Simulation summary

Formula & Symmetry & Case & Functional & Remark & Result & experiment \\
\hline
MoB & No. 141 & compare: elements & RPBE & - & V$_{RPBE}$ 10.52 A^3/atom; ΔE$_{f}$ (RPBE) -0.507 eV per atom & volume = 10.23 Å³/atom (diffraction), formation enthalpy = -104 kJ/mol (at 298 K) \\
MoB$_{3}$P$_{5}$ & No. 156 & compare: mixture & RPBE & - & V$_{RPBE}$ 13.49 A^3/atom; ΔE$_{f}$ (RPBE) -0.389 eV per atom & - \\
K2CaY2Se5 & R3m & compare: mixture & RPBE & - & V$_{RPBE}$ 30.62 A^3/atom; ΔE$_{f}$ (RPBE) -1.732 eV per atom & - \\
Mo$_{2}$GaC MAX phase & No. 194 & compare: mixture & RPBE & - & V$_{RPBE}$ 13.65 A^3/atom; ΔE$_{f}$ (RPBE) -0.107 eV per atom & - \\
YAuSi & No. 194 & compare: elements & RPBE & - & V$_{RPBE}$ 21.35 A^3/atom; ΔE$_{f}$ (RPBE) -0.822 eV per atom & YAuSi (P63mc): volume = 20.03 Å³/atom (diffraction) \\
lanarkite-type Pb$_{2}$MoO$_{5}$ & - & compare: mixture & RPBE & - & V$_{RPBE}$ 20.07 A^3/atom; ΔE$_{f}$ (RPBE) -1.603 eV per atom & volume = 16.98 Å³/atom (diffraction), formation enthalpy = -1274 kJ/mol (298.15 K, solution calorimetry) \\
ZrTi$_{2}$Si$_{6}$ & No. 63 & compare: mixture & RPBE & - & V$_{RPBE}$ 15.49 A^3/atom; ΔE$_{f}$ (RPBE) -0.546 eV per atom & - \\
α-MoO$_{3}$ & No. 62 & compare: structure & RPBE & - & V$_{RPBE}$ 16.80 A^3/atom; ΔE$_{f}$ (RPBE) -1.809 eV per atom & volume = 12.69 Å³/atom (diffraction), formation enthalpy = -744.5 kJ/mol (powder, combustion calorimetry) \\
Li$_{2}$Pd$_{2}$Sn & No. 160 & compare: mixture & RPBE & - & V$_{RPBE}$ 16.33 A^3/atom; ΔE$_{f}$ (RPBE) -0.551 eV per atom & - \\
LaZn$_{2}$Ga$_{2}$ & No. 139 & compare: mixture & RPBE & - & V$_{RPBE}$ 20.62 A^3/atom; ΔE$_{f}$ (RPBE) -0.506 eV per atom & - \\
CsOH·2H$_{2}$O & No. 99 & compare: structure & RPBE & - & V$_{RPBE}$ 13.92 A^3/atom; ΔE$_{f}$ (RPBE) -1.058 eV per atom & CsH5O3 (Pca21): volume = 11.31 Å³/atom (diffraction) \\
La2PtGe6 & Amm2 & compare: mixture & RPBE & - & V$_{RPBE}$ 23.02 A^3/atom; ΔE$_{f}$ (RPBE) -0.558 eV per atom & - \\
Mg$_{2}$Cu$_{2}$ZnSi & No. 63 & compare: mixture & RPBE & - & V$_{RPBE}$ 15.48 A^3/atom; ΔE$_{f}$ (RPBE) -0.171 eV per atom & - \\
Ba$_{6}$Dy$_{3}$GaO$_{12}$ & No. 13 & compare: mixture & RPBE & 4f levels left out & V$_{RPBE}$ 17.99 A^3/atom; ΔE$_{f}$ (RPBE) -2.639 eV per atom & - \\
shandite-type Ni$_{3}$Pb$_{2}$Se$_{2}$ & - & compare: mixture & RPBE & - & V$_{RPBE}$ 20.36 A^3/atom; ΔE$_{f}$ (RPBE) -0.203 eV per atom; RPBE max. site moment 0.00 μ_B & volume = 18.59 Å³/atom (diffraction) \\
Pb2HgF6 & P-62c & compare: mixture & RPBE & - & V$_{RPBE}$ 16.57 A^3/atom; ΔE$_{f}$ (RPBE) -1.886 eV per atom & - \\